Calculated properties

Ta5V2 (space group #166) by LDA -> volume 16.0 Å³/atom
BaAg2InSe4 (space group #121) by r²SCAN+SOC -> volume 27.4 Å³/atom
Sn7Si5 (space group Pm) by PBEsol -> volume 27.6 Å³/atom
Zr2TiV6Mn3 (space group #71), uniaxial [001] strain of +1% by MACE-MPA-0 (machine-learned potential) -> volume 14.3 Å³/atom
Lu2ScAlO6 (space group C2/m), +3% uniaxial strain along [010] by MACE-MPA-0 (machine-learned potential) -> volume 11.5 Å³/atom
Sc5SiTe4 (space group #87), ε_biax = +4.5% in the (001) plane by HSE06 -> volume 26.2 Å³/atom
Al3MoRu2 (space group P4/mmm) by PBEsol -> volume 13.8 Å³/atom
Co4NiCu5 (space group #8), ε_biax = +1.2% in the (100) plane by EAM (force field) -> volume 11.7 Å³/atom
LaAlO3 (space group #11) by r²SCAN -> volume 14.1 Å³/atom; vs experiment: LaAlO3 (Pm-3m): volume = 11.08 Å³/atom (diffraction)
In7P4As3 (space group R3m), R3m order with 29% unlike pairs by MS0 -> volume 27.1 Å³/atom
Ta2Al3 (space group #63), under 5 GPa by r²SCAN -> volume 15.8 Å³/atom
Co3Ge (space group #63), NM calculation by PBEsol -> volume 10.8 Å³/atom
Cs2SnF2Br2Cl2 (space group #69) by PBEsol -> volume 30.8 Å³/atom
HgZnSeTe (space group C2), P1 order with 50% unlike pairs by PBEsol -> volume 28.1 Å³/atom
SiH3F2NOS (space group #2), under 0.5 GPa by r²SCAN+D3(BJ) -> volume 12.6 Å³/atom
TaS2 (space group #166), uniaxial [11-20] strain of -1% by rev-vdW-DF2 -> volume 19.5 Å³/atom; vs experiment: unstrained TaS2 (Fmm2): volume = 35.06 Å³/atom (diffraction)